DFT results

- GaNa2 (space group I4/mcm): MACE-MPA-0 (machine-learned potential) volume 28 Å³ per atom
- NiKRb2F6 (space group P-1): PBE+U volume 18 Å³ per atom
- AlCuCo (space group F-43m): GGA-PBEsol (remark: doubtful) volume 14 Å³ per atom
- SnMgO2I2 (space group Pmm2): DFT-LDA volume 21 Å³ per atom
- CaSnO3 (space group Amm2): DFT-LDA volume 13 Å³ per atom [experiment: CaSnO3 (Pm-3m): volume = 10.97 Å³/atom (diffraction)]
- Mn3Pt (space group P63/mmc), +1.5% uniaxial strain along [1-100]: DFT-LDA volume 11 Å³ per atom [experiment: unstrained Mn3Pt (Pm-3m): volume = 14.08 Å³/atom (diffraction)]
- SnZnHf4 (space group C2/m), under biaxial strain of -1.5% in the (001) plane: revPBE volume 21 Å³ per atom
- tiemannite (mercury(II) selenide): vdW-DF-cx volume 29 Å³ per atom [experiment: volume = 28.07 Å³/atom (diffraction)]
- Mo2LiO4 (space group Fd-3m): PET-OMat-S (machine-learned potential) volume 13 Å³ per atom
- AgMo (space group Cmmm), under biaxial strain of +0.8% in the (001) plane: DFT-LDA volume 15 Å³ per atom
- alpha-diplatinum silicide, under biaxial strain of -0.5% in the (001) plane: PET-OMAD-S (machine-learned potential) volume 15 Å³ per atom [experiment: unstrained Pt2Si (I4/mmm): volume = 15.49 Å³/atom (diffraction)]
- Al2PAs (space group R3m), under biaxial strain of -1% in the (0001) plane: GFN1-xTB (tight binding) volume 21 Å³ per atom